DFT results

- NiWO4 (space group P2/c), spins ferromagnetic: B3LYP largest spin moment on one atom 1.693 μB [experiment: NiWO4 (P2/c): ordered moment = 2.25 μB (single crystal, for Ni, single-crystal neutron diffraction)]